{"compound": "Zn2Sn3O8", "space_group": "P63mc", "system": "V_{Zn}⁰ (4-fold site), 26 atoms per supercell, pure elements as reference", "method": "RPBE", "remark": "doubtful: it includes the strain energy of another functional's geometry", "formation energy [eV]": 5.48}
{"compound": "V2AlC MAX phase", "space_group": "P63/mmc", "experiment": "a = 2.91, c = 13.19 Å (MAX phase)", "method": "DFT-r2SCAN", "unit cell dimension a [angstrom]": 2.886, "c-axis length [angstrom]": 13.12}
{"compound": "C40 tantalum disilicide", "experiment": "formation enthalpy -27.9 kcal/mol (298 K)", "method": "DFT (LDA)", "remark": "doubtful: it includes the strain energy of another functional's geometry", "enthalpy of formation [eV atom⁻¹]": -0.56}
{"compound": "SnSi4C5", "space_group": "R3m", "system": "Bi substituting for Si (site 3 of 4), 1 in 16", "method": "DFT-PBEsol", "remark": "doubtful", "energy of substitution [eV]": 5.30}
{"compound": "Ni2ZnGa", "system": "(110)-oriented film, ~8 Å thick", "method": "DFT-PBE", "WF [eV]": 4.72}
{"compound": "alpha-germanium selenide", "system": "freestanding sheet, 1-layer-thick film", "experiment": "GeSe (Pnma): electron affinity 4.27 eV (ionisation energy less the band gap)", "method": "PBE0@PBE", "CBM depth below vacuum [eV]": 2.86}
{"compound": "Cu6GaSn", "space_group": "P-6m2", "system": "V_{Cu}⁰ (site 2 of 2), 24-atom simulation cell", "method": "vdW-DF-cx", "mean density of states in a window of roughly ±0.4 eV centred on EF [states/eV per atom]": 0.316}
{"compound": "Fe2Co2PtNi", "space_group": "Amm2", "system": "(010) surface, 5.5 Å film", "method": "DFT-PBEsol", "mean NN distance [angstrom]": 2.468, "slab thickness between the outermost nuclei [angstrom]": 3.696, "shortest nearest-neighbor distance [angstrom]": 2.416}
{"compound": "CdHgSSe(11-20) surface", "space_group": "R3m", "system": "slab thickness = 6.4 Å", "method": "HSE03", "ionization potential (IP) [eV]": 6.03}
{"compound": "β-molybdenum disilicide", "experiment": "MoSi2 (I4/mmm): volume 13.42 Å³/atom (diffraction)", "method": "DFT-PBEsol", "V/N [Å3/atom]": 13.3}
{"compound": "ThCu2Ge2", "system": "(100) film, about 8 Å thick (on the ordered crystal's own axes), with Ag for the outermost Cu", "method": "DFT-PBEsol", "WF [eV]": 4.38}
{"compound": "rock-salt HfN", "space_group": "Fm-3m", "system": "Sn substituting for Hf, 25% Sn", "method": "DFT-PBEsol", "remark": "doubtful", "mean density of states in a window of roughly ±0.4 eV centred on EF [states/eV per atom]": 0.346}
{"compound": "strontium titanate (SrTiO3)", "space_group": "P63/mmc", "system": "V_{Ti}⁰ (site 1 of 2), 30-atom simulation cell", "method": "DFT-r2SCAN", "maximum site-projected spin moment [Bohr magnetons]": 0.454}
{"compound": "beta-silicon carbide(110) surface", "system": "d_slab = 6.2 Å, hydrogen termination", "method": "DFT-PBE", "ionization potential (IP) [eV]": 5.17}
{"compound": "Si3CGe2", "space_group": "P3m1", "system": "Sb_{Ge} (site 1 of 2), substitution level 1/8", "method": "DFT-PBEsol", "energy of substitution [eV]": 1.09}
{"compound": "M'-yttrium tantalate", "system": "Y_{Ta}⁰, 24-atom simulation cell", "method": "HSE06@PBE", "remark": "doubtful", "net magnetic moment of the simulation cell (spin only) [Bohr magnetons]": 2}
{"compound": "FePt2Ni(110) surface", "space_group": "Pmmm", "system": "slab thickness = 8.6 Å", "method": "optB88-vdW", "WF [eV]": 5.19}
{"compound": "ruthenium (Ru)", "system": "O_{i}⁰, 36 atoms per supercell, pure elements as reference", "method": "DFT-r2SCAN", "remark": "doubtful: it includes the strain energy of another functional's geometry", "formation energy [eV]": 1.54}
{"compound": "CoNi2Al3(100) surface", "space_group": "Cmmm", "system": "slab thickness = 4.0 Å", "method": "DFT-PBE", "mean density of states in a window of roughly ±0.2 eV centred on EF [states/eV per atom]": 0.802}
{"compound": "PtSeTe", "space_group": "P3m1", "method": "DFT-PBE", "V/N [Å3/atom]": 23.3}
{"compound": "Sn2Si", "space_group": "Imma", "system": "As_{Sn} (next to 4 Sn), substitution level 1/20", "method": "DFT-PBE", "remark": "doubtful: it relaxed to a cell whose proportions differ from the given one's by over 8%", "mean density of states in a window of roughly ±0.4 eV centred on EF [states/eV per atom]": 0.166}
{"compound": "FeNiB2", "space_group": "Pmn21", "system": "neutral Fe vacancy, 32-atom cell, from the pure elements", "method": "DFT-PBE", "formation energy [eV]": 1.61}
{"compound": "PtPdSi", "space_group": "I-4m2", "system": "(100) surface, 8.2 Å film", "method": "DFT-PBE", "mean NN distance [angstrom]": 2.435, "slab thickness between the outermost nuclei [angstrom]": 6.078, "shortest nearest-neighbor distance [angstrom]": 2.418}
{"compound": "gallium arsenide (GaAs)", "experiment": "volume 22.59 Å³/atom (diffraction)", "method": "PBE+D3(BJ)", "V/N [Å3/atom]": 23.1}